Mg3In2Se6 in R3, no. 146 by r2SCAN with independent particles and HSE06's gap, at long wavelengths → long-wavelength birefringence in the independent-particle approximation 0.025, zero-frequency IPA refractive index n(0) 2.31
Li2SnSe3 in Cc by AMSET without the carriers' screening of phonons (r2SCAN's bands fitted to HSE06's, with spin-orbit coupling) → μe (AMSET, 600 K) 21 cm2/V·s, AMSET-predicted Seebeck coefficient α at 600 K for 10¹⁹ cm⁻³ electron doping -256 uV/K, AMSET-calculated n-type mobility at 600 K along the axis with the second-highest mobility 16 cm2/V·s, polar optical phonon scattering rate of electrons in the pure crystal at 600 K 171.3 per ps, fraction of electron scattering due to polar phonons in the pure crystal at 600 K 90 %, electrical conductivity at an electron concentration of 10¹⁹ cm⁻³ and 600 K (AMSET) 27 S/cm
ZnAlON in Pmc2_1, no. 26 by r2SCAN, harmonic → r2SCAN-calculated lowest optical vibrational frequency at Γ (minus sign for imaginary modes) 106 cm^-1, r2SCAN wavenumber of the highest optical mode at Γ excluding the non-analytical term 779 cm^-1, minimum r2SCAN phonon frequency at cell-doubling zone-boundary points (negative if imaginary) 87 cm^-1, frequency of the leading phonon instability in r²SCAN (negative, 0 if no mode is unstable) 0 cm^-1, highest lattice vibrational frequency from the r2SCAN meta-GGA 904 cm^-1, average phonon frequency (r2SCAN) 426 cm^-1
BaAgBiSe3 in P2_1/m, no. 11 by r2SCAN+rVV10 → bulk modulus 42 GPa
InAlSeS2 in Cc by HSE06 → computed Eg 2.73 eV
BaGa2SiS6 in P1 by r2SCAN+rVV10 → low-frequency dielectric constant 11.5
PtSe in P4_2/mmc, no. 131 by Boltzmann equation in r2SCAN → max-to-min anisotropy ratio of the phonon thermal conductivity at 300 K from r²SCAN BTE calculations 1.15, lattice contribution to the thermal conductivity along the least conducting axis at 300 K, calculated by solving the BTE with the r²SCAN functional 34.49 W/mK, mean relative phonon linewidth at 300 K (r2SCAN) 0.3 %, average κL at 300 K (BTE, r2SCAN) 37.91 W/mK
Ac3AlSe6 in Cmc21 by r2SCAN+rVV10 → net magnetic moment μ 0.00 μ_B/atom
scandium dioxide in C2/m, no. 12 by r2SCAN → average volume per atom 10.5 Å^3/atom
gallium niobate in C2/m, no. 12 by Boltzmann equation in r2SCAN → relative coherence contribution to the lattice thermal conductivity at 300 K (BTE, r2SCAN) 6.12 %, max-to-min anisotropy ratio of the phonon thermal conductivity at 300 K from r²SCAN BTE calculations 1.51, lattice contribution to the thermal conductivity along the least conducting axis at 300 K, calculated by solving the BTE with the r²SCAN functional 7.39 W/mK, average phonon linewidth-to-frequency ratio at 300 K from the Boltzmann transport equation with r2SCAN 2.39 %, average κL at 300 K (BTE, r2SCAN) 8.82 W/mK, direction-averaged κL (r2SCAN, 300 K, 20 nm grains) 3.57 W/mK
Ni2ZnSi2 in P-3m1, no. 164 by r2SCAN, Reuss's bound at 300 K → Reuss bulk modulus KR at 300 K (r2SCAN) 157.7 GPa
Cr3MnAl2 in P4mm, no. 99 by Meep, on r2SCAN → 248 nm extinction ratio as a wire-grid polarizer 27.8 dB, WGP transmittance at 248 nm 47 %
germanium disulfide in I-42d, no. 122 by r2SCAN → computed Eg 2.96 eV; vs measured: GeS2 (phase not stated): band gap 3.4 eV
dibarium nitride in R-3m, no. 166 by r2SCAN → r2SCAN resistivity of a square wire of width 8 nm at 300 K, including any spin-orbit correction 70.0 micro-ohm cm, τ_Drude (300 K, r2SCAN, SOC-corrected where applicable) 16.4 fs, phonon contribution to the resistivity at 77 K from Ziman's formula with the r2SCAN functional and any spin-orbit coupling (SOC) correction 10.43 micro-ohm cm, ωp (r2SCAN + SOC correction, if any) 2.13 eV, phonon-limited TCR at 300 K (r2SCAN, including any SOC correction) 0.368 % per K, ρ_max/ρ_min over crystal directions 19.90
Bi2Se2S in Pnma, no. 62 by AMSET without the carriers' screening of phonons (r2SCAN's bands fitted to HSE06's, with spin-orbit coupling) → relative contribution of polar optical phonons to hole scattering in the pure crystal at 600 K 96 %, thermoelectric power factor (PF) anisotropy ratio, best/worst axis, with hole doping optimized for the best axis (AMSET, T = 600 K) 13.6, p-type PF_max (AMSET, best axis, 600 K) 4.8 μW/(cm K²), p-type conductivity at p = 10¹⁹ cm⁻³ and 600 K (AMSET) 6 S/cm, AMSET-calculated mobility at 600 K for a hole concentration of 10¹⁹ cm⁻³ 4 cm2/V·s
chalcopyrite magnesium germanium arsenide, temperature: 600 by Boltzmann equation in the hybrid HSE06 → direction-averaged lattice thermal conductivity κ_lat at 600 K from the HSE06 phonon BTE 7.06 W/mK, smallest principal value of the HSE06 BTE lattice thermal conductivity tensor at 600 K 6.75 W/mK, κL anisotropy (max/min) at 600 K from the HSE06 phonon BTE 1.14, average phonon linewidth-to-frequency ratio at 600 K from the Boltzmann transport equation with HSE06 1.53 %, off-diagonal fraction κOD/κL at 600 K from phonon Boltzmann transport at the HSE06 level 2.49 %
AlGeO3 in P-31m by r2SCAN, from the elastic constants → longitudinal sound velocity vl (polycrystalline average) 7.69 km s⁻¹, polycrystalline transverse sound velocity 4.28 km s⁻¹, Debye characteristic temperature from elastic data 608 K
Mn3Pt7 in C2/m, no. 12 by r2SCAN → shear modulus of elasticity 85 GPa, Young modulus 224 GPa
Th3OsTe2 in Pnma, no. 62, (100) face by r2SCAN → surface energy σ 0.68 J/m^2
ZnSnSbP in I2_12_12_1, no. 24 by r2SCAN+rVV10 → E_form -0.12 eV atom⁻¹
CeZr6O14 in Pmm2, no. 25 by r2SCANh → average volume per atom 11.5 Å^3/atom
Bi2Ga4O9 in Pbam by G0W0 with the Bethe-Salpeter equation (from r2SCAN) → computed optical energy gap from BSE on top of G0W0 4.42 eV, lowest zero-momentum exciton energy EX (G0W0/BSE) 4.43 eV, computed exciton binding energy included in the optical gap 0.40 eV; vs measured: band gap 2.75 eV (powder)
SrCu2GeSe4 in Ama2, no. 40 by TASK → computed energy difference ΔEg between the smallest direct and fundamental band gaps in TASK 0.16 eV
Ti7Sn3O20 in Cmmm, no. 65 by r2SCAN (remark: without LO-TO splitting) → top zone-centre optical mode 794 cm^-1